InBN2 (R3m)
functional: GGA-PBE
remark: doubtful
mean electronic dielectric constant ε_∞: 8.181
polarization-averaged long-wavelength refractive index: 2.860

ordered W0.5Mo0.5Se2 (P-6m2), -2.25% strain applied along the [0001] axis
functional: PBE+D3(BJ)
remark: doubtful
mean electronic dielectric constant ε_∞: 14.33
polarization-averaged long-wavelength refractive index: 3.786

InGaAlN3 (Cm)
functional: GGA-PBE
remark: doubtful
mean electronic dielectric constant ε_∞: 6.442

smithsonite (ZnCO3), (0001) biaxial strain, ε = +1.6%
functional: LDA
mean electronic dielectric constant ε_∞: 3.488
polarization-averaged long-wavelength refractive index: 1.868
birefringence n_∥ − n_⊥ relative to the optic axis: -0.265
expt.: unstrained ZnCO3 (R-3c): refractive index = 1.7; unstrained ZnCO3 (smithsonite, R-3c): size of the birefringence = 0.23 (at 589 nm)

TlCl (Fm-3m)
functional: GGA-PBEsol
mean electronic dielectric constant ε_∞: 4.210
expt.: TlCl (Pm-3m): electronic permittivity = 4.76 (293 K)

wurtzite ZnO, shear strain of +1.5% between the [11-20] and [0001] directions
functional: LDA
remark: doubtful
mean electronic dielectric constant ε_∞: 5.282
expt.: unstrained ZnO (wurtzite, P63mc): electronic permittivity = 3.75

SrPbCl4 (R-3m), +4.5% [11-20] uniaxial strain, lateral dimensions fixed
functional: GGA-PBE
mean electronic dielectric constant ε_∞: 3.602
polarization-averaged long-wavelength refractive index: 1.898

tetragonal GeO2, (001) biaxial strain, ε = -1%
functional: GGA-PBE
remark: doubtful
mean electronic dielectric constant ε_∞: 4.519
polarization-averaged long-wavelength refractive index: 2.126
expt.: unstrained GeO2 (P42/mnm): electronic permittivity = 4.4 (along c); unstrained GeO2 (crystalline, 6-coordinated Ge, P42/mnm): refractive index = 2.016 (at 589 nm, mean over crystal directions if anisotropic)